Calculated properties

| Formula | Space group | Theory | Remark | Cell volume per atom [Å³/atom] | expt. |
|---|---|---|---|---|---|
| C6H10INO2 | P-1 | rVV10 | doubtful: the cell isn't fully relaxed | 9.9 | volume = 10.57 Å³/atom (293 K, diffraction) |